Calculated properties

crystal  space group  system  theory  volume [Å3/atom]  measured
L12 MgAg3  -  (001)-plane biaxial strain: +1.5%  MACE-MPA-0 (machine-learned potential)  18.2  unstrained MgAg3 (Pm-3m): volume 17.34 Å³/atom (diffraction)
ZnZrH6  R-3m, #166  -  GGA-PBEsol  6.7  -
CsLaNF  R3m  -1.5% uniaxial strain along [11-20]  GGA-PBE  22.9  -
W2Mo2GeSi7  P4mm  +2.4% biaxial strain in the (001) plane  r²SCAN  14.2  -